compound	space group	theory	remark	result	lab value
KMg$_4$Sb$_3$	R-3m, #166	DFT-PBE	-	theoretical bandgap 0.69 eV	-
AsSYb$_2$	R-3m, #166	DFT-r2SCAN	-	largest atomic magnetic moment 0.45 μB; saturation magnetisation μ_0M_s 0.12 T; absolute spin polarisation at the Fermi level 97 %; energy change from FM to the most stable non-FM ordering 0.0 meV per magnetic atom	-
CdMg$_4$S$_5$	R-3m, #166	r2SCAN+rVV10	-	V/N 18.0 Å^3/atom	-
AlCaN$_3$Si	Pc, #7	DFT-r2SCAN	-	calculated density 3.24 g/cm3; E$_{hull}$ (compound itself excluded from the hull) 57 meV atom⁻¹; E$_{coh}$ per atom 5.59 eV per atom	AlCaN3Si (Cmc21): density = 3.26 g/cm³ (Eu2+-activated phosphor)
BrClIr$_2$Se$_2$	P3m1, #156	DFT-HSE06	-	theoretical bandgap 1.94 eV	-
Ge$_2$K$_3$Rh$_6$Sb$_4$	I4/mmm, #139	r2SCAN+rVV10	-	net magnetization 0.00 Bohr magnetons per atom	-
ClIn	Fm-3m, #225	DFT-PBE	-	theoretical direct band gap 1.59 eV	-
O$_9$Sc$_2$Se$_3$	P6$_3$/m, #176	r2SCAN+rVV10	-	V/N 15.2 Å^3/atom	volume = 15.68 Å³/atom (diffraction)
GaH$_2$Rb	Cmcm, #63	DFT-r2SCAN	-	theoretical direct band gap 1.31 eV	-
CoO$_3$Pt	Fdd2, #43	r2SCAN+U	-	largest atomic magnetic moment 2.59 μB; saturation magnetisation μ_0M_s 0.59 T; energy change from FM to the most stable non-FM ordering 2 meV per magnetic atom	-
Ba$_7$O$_{12}$	I4/mmm, #139	derived from G0W0 from HSE06	-	E$_g$(G0W0) − E$_g$(HSE06) 1.15 eV	-
CI$_2$La$_2$	R-3m, #166	DFT-r2SCAN	-	calculated density 5.51 g/cm3; E$_{coh}$ per atom 4.70 eV per atom	-
tetragonal γ-AlLiO$_2$	-	DFT-HSE06	-	theoretical direct band gap 6.55 eV	-
Mn(SeH)2	Fdd2	a study of an altermagnet's splitting in HSE06 (with r2SCAN+rVV10's k-mesh correction)	from a coarse k-mesh	HSE06-calculated average altermagnetic (AM) splitting of opposite-spin bands 0.036 eV	-
CsTe$_2$Tl	I4/mcm, #140	DFT-HSE06	-	theoretical bandgap 1.13 eV	-
Na3Mn2Si2O8	P1	DFT-PBE	-	theoretical bandgap 0.00 eV	-
Na$_3$S$_4$YZn	R3m, #160	r2SCAN+rVV10	-	calculated density 3.08 g/cm3; E$_{hull}$ (compound itself excluded from the hull) 89 meV atom⁻¹; E$_{coh}$ per atom 3.94 eV per atom	-
CrO$_6$Si$_2$Sr	P-1, #2	r2SCAN+rVV10	-	formation energy from the elements -2.96 eV per atom	-
LuScTe$_4$Zn	Imma, #74	DFT-HSE06	-	theoretical direct band gap 0.23 eV	-
SrLuAlO4	I4mm	DFT-r2SCAN	-	net magnetization 0.00 Bohr magnetons per atom	-
RbInTe2	I4/mcm	DFT-PBE	-	calculated density 4.89 g/cm3; E$_{hull}$ (compound itself excluded from the hull) -47 meV atom⁻¹; E$_{coh}$ per atom 2.69 eV per atom	-
MnP$_4$	C2/c, #15	DFT-r2SCAN	-	V/N 14.9 Å^3/atom	MnP4 (P-1): volume = 14.60 Å³/atom (diffraction)
LiMo2F7	C2/m	r2SCAN+U	-	calculated density 4.13 g/cm3; E$_{hull}$ (compound itself excluded from the hull) 67 meV atom⁻¹	-
LaTe$_2$	P-62m, #189	DFT-PBE	-	V/N 32.5 Å^3/atom	LaTe2 (P4/nmm): volume = 31.74 Å³/atom (diffraction)